First-principles data

Calculations on orthorhombic ZrGeTe4 (space group Cmc21, #36) with PBE0@PBE yield a calculated Eg of 1.3 eV. Measurements on ZrGeTe4 (Cmc21) find a band gap of 0.5 eV (photoresponse onset).
Calculations on monoclinic Sr2ZrGeO6 (space group C2/m, #12) with PBE yield a crystallographic density Dx of 5.670 g/cm3, an average nearest-neighbor distance of 2.082 angstrom, a cell parameter a of 9.773 angstrom, a b-axis lattice constant of 5.646 angstrom, a unit-cell edge length c of 5.663 angstrom and a β (conventional cell) of 125.3 degrees.